Within PBE0@PBE, cadmium diphosphide (space group I4₁22, tetragonal) is found to have a calculated minimum direct band gap of 2.736 eV. In experiments on CdP2 (P43212), the band gap is 2.02 eV (single crystal, 293 K).
Within GGA-PBEsol, Ga₃Al₃P₅As (space group P3m1, trigonal) is found to have a calculated minimum direct band gap of 1.246 eV.
the zirconium tungsten oxide ZrWO₅ (space group Pm, monoclinic) was studied in HSE06@PBE, where its calculated minimum direct band gap equals 2.758 eV.
A 2D sheet of Hf₄Se₃S₅ was studied in GGA-PBEsol, where its calculated minimum direct band gap equals 0.607 eV.
Within HSE06@PBE, ZrSi₃O₈ (space group Fmm2, orthorhombic) is found to have a calculated minimum direct band gap of 6.553 eV.
NaCl-type gallium mononitride was studied in HSEsol, where its calculated minimum direct band gap equals 3.659 eV. When GaN (wurtzite, P63mc) is measured, the band gap is 3.5 eV (300 K).
Within GGA-PBE, the lithium barium gallium fluoride LiBaGaF₆ (space group P3̄1c, trigonal) (+1% uniaxial deformation along [0001], cell otherwise fixed) is found to have a calculated minimum direct band gap of 6.166 eV.
Within HSE06 hybrid DFT, Si₄N₄SO (space group Cm, monoclinic) is found to have a calculated minimum direct band gap of 6.255 eV.
GeSnSi4N8 (space group P1) (+2.4% uniaxial strain along [100]) was studied in HSE06@PBE, where its calculated minimum direct band gap equals 4.279 eV.
the magnesium cadmium zinc oxide MgCdZnO₃ (space group Cm, monoclinic) (shear strain of +1.5% between the [010] and [001] directions) was studied in PBEsol+U, where its calculated minimum direct band gap equals 1.113 eV.
the potassium niobium oxide K₃NbO₈ (space group I4̄2m, tetragonal) (using the Rb₃NbO₈ cell parameters) was studied in revTPSS, where its calculated minimum direct band gap equals 2.867 eV.
the lead tin hafnium oxide Pb₂SnHfO₆ (space group R3m, rhombohedral) (under uniaxial strain of -3% in the [112̄0] direction) was studied in HSE06@PBE (remark: doubtful: the step to a band edge, which was taken from another method's bands, may not hold here), where its calculated minimum direct band gap equals 4.430 eV.